Calculated properties

formula, space group, case, functional, remark, net magnetic moment [μB/atom], experiment
rhombohedral MgMnSn2O6, R3, -, r2SCAN meta-GGA, -, 0.50, -
tetragonal La2Ni4CoSi3, P-4m2, +3.6% shear deformation between [100] and [001], GGA-PBEsol, -, 0.21, -
cubic BaSrTiRuO6, F-43m, uniaxially strained by +4.5% along [111], GGA-PBEsol, -, 0.20, -
Mn4ZnGaC2, P-6m2, -, DFT-LDA, -, 0.92, -
tetragonal NbMo2CrN2, P4mm, biaxially strained by +3% in the (001) plane, HSE06 hybrid DFT, doubtful, 0.40, -
tetragonal VMn2Si, P4/mmm, biaxially strained by +3% in the (001) plane, PBEsol+SOC, -, 0.22, -
tetragonal MnCu2Zn, P4/mmm, biaxially strained by -1.5% in the (001) plane, BEEF-vdW, -, 0.00, -
CuNi5Zn2, I4/mmm, on the lattice of CuNi5Al2, GGA-PBEsol, -, 0.13, -
orthorhombic CrSBr, Pmmn, -, HSE06 hybrid DFT, -, 1.00, "saturation moment per atom 0.9167 μB (orthorhombic layered van der Waals, single crystal, in a saturating field, magnetization)"
monoclinic V2OH2F2, C2/c, -, optB88-vdW, -, 0.57, -
VOF2, Imm2, spins up-down-up-down, LDA+U, -, 0.00, -
cubic ScIrCoGe, F-43m, -, optB88-vdW, -, 0.25, -
alpha-Sr2CrO4, I4/mmm, spins parallel, GGA-PBEsol, -, 0.28, -
monoclinic CoFCl, P2_1/m, up-up-down-down spin configuration, TASK, -, 0.00, -
TiCr2NbO8, C222, at 6 GPa, MS2, -, 0.42, -
monoclinic Mo4Rh8Co3Ni, Cm, -, vdW-DF-cx, -, 0.13, -
tetragonal FeNi12Ag3, P4/mmm, -, GGA-PBEsol, -, 0.55, -
monoclinic KOsOCl4, C2/m, uniaxially strained by +0.8% along [010], r²SCAN+D3(BJ), "doubtful: the k-mesh, or the interpolation on it, may be too coarse", 0.14, -
PrCoC2, Cc, -, PBEsol+SOC, -, 0.46, -
YMn2Co2, I4/mmm, -, r2SCAN meta-GGA, doubtful, 0.00, -
rhombohedral Mg2Fe3Ga, R-3m, -, GGA-PBEsol, -, 0.99, -
rhombohedral CaSc2FeO6, R-3, -, mTASK, -, 0.40, -
tetragonal Sc4RuCo, P4/mmm, -, BLYP, -, 0.10, -
cubic ZrRuFeSn, F-43m, with the lattice vectors of ZrRuFeGe, GGA-PBEsol, -, 0.00, -